Simulation summary

## BaSrZn4AlSn3 in I212121
HSE results
calculated E_gap: 0.00 eV

## Ti5V7 in P-3m1, (10-10) surface, 4.3 Å film
HSE results
calculated E_gap: 0.00 eV

## Sr2SeBr2 in R-3m, two-dimensional crystal, number of layers: 3
HSE06+D3 results
calculated E_gap: 4.45 eV

## Be2LiNaSb2 in P4mm
rSCAN results
calculated E_gap: 1.01 eV

## LaPd4AlIn in I-4m2
r²SCAN results
calculated E_gap: 0.00 eV

## Zn2CdSSe2(100) surface in I-4m2, film thickness 6.0 Å
HSE results
calculated E_gap: 2.56 eV

## GaYI4 in C2/m
DD-r2SCANH results
calculated E_gap: 2.53 eV

## RhNb4Ta3(110) surface in P4/mmm, film thickness 6.9 Å
HSE results
calculated E_gap: 0.00 eV

## KMnTe2 in I-4m2, (100) surface, 8.5 Å film
r²SCAN results
calculated E_gap: 0.00 eV

## Cu3Cd2Si in P6_3/mmc
HSE results
calculated E_gap: 0.00 eV

## ZnFeTa4 in P4/mcc
LDA results
calculated E_gap: 0.00 eV

## GaPbIO6 in P312, (11-20) surface, 10.3 Å film
HSE results
calculated E_gap: 3.67 eV

## Sc5AuCu4 in P4/mmm, (101) surface, 12.7 Å film
r²SCAN results
calculated E_gap: 0.00 eV

## In6Ag7(10-11) surface in R-3m, film thickness 4.8 Å
r2SCAN+D4 results
calculated E_gap: 0.00 eV

## Bi3Ni(010) surface in Pnma, film thickness 10.2 Å
HSE results
calculated E_gap: 0.00 eV
lab value: bulk Bi3Ni (Pnma): band gap = 0 eV (a metal, no gap)

## PdSe in R3m, (11-20) surface, 10.6 Å film
rMS-RPBEl results
calculated E_gap: 0.00 eV
lab value: bulk PdSe (P42/m): band gap = 0.2 eV (thermal gap)

## PbSnSeTe in P2/m
r²SCAN results
calculated E_gap: 0.00 eV

## nickel monoselenide (NiSe), thin film exposing the (110) face, t ≈ 9 Å, outermost Se atoms replaced with Te
HSE12s results
calculated E_gap: 0.00 eV

## NbW3Mo6 in P21/m, (100) surface, 14.9 Å film
rev-vdW-DF2 results
calculated E_gap: 0.00 eV

## CuNiSb2(11-20) surface in P-3m1, film thickness 14.2 Å
r²SCAN results
calculated E_gap: 0.00 eV

## Au7Pd2Ca3 in C2/m
HSE results
calculated E_gap: 0.00 eV

## AlLa2Mg in Fm-3m
HSE results
calculated E_gap: 0.00 eV

## dilithium peroxide (LiO) in Pnma, (010) surface plane, film thickness 9.8 Å
HSE12s results
calculated E_gap: 4.69 eV
lab value: bulk LiO (P63/mmc): optical gap = 3.0 eV (powder, 295 K, UV/Vis diffuse reflectance)

## Al3CuRu2, thin film exposing the (010) face, thickness ≈ 12 Å, indexed as {110} in the underlying cubic cell
GGA-PBEsol results
calculated E_gap: 0.00 eV

## BaGeAs(11-20) surface in P-6m2, film thickness 18.3 Å
LDA results
calculated E_gap: 0.00 eV

## BiNiIn in F-43m
GGA-PBEsol results
calculated E_gap: 0.00 eV

## AuIrTi4(110) surface in P4/mmm, film thickness 6.4 Å
HSE results
calculated E_gap: 0.00 eV

## Pd8Pt3Mg2(010) surface in P-1, film thickness 17.7 Å
rev-vdW-DF2 results
calculated E_gap: 0.00 eV

## NiPbF6 in R-3, (10-10) surface, 6.0 Å film
HISS results
calculated E_gap: 4.31 eV

## Sr4BaO5 in C2/m
HISS results
calculated E_gap: 5.10 eV

## Mg5In4Al in P4/mmm, (110) surface, 6.8 Å film
HSE results
calculated E_gap: 0.00 eV

## PtSSe in Pm, two-dimensional crystal, number of layers: 2
rVV10 results
calculated E_gap: 0.52 eV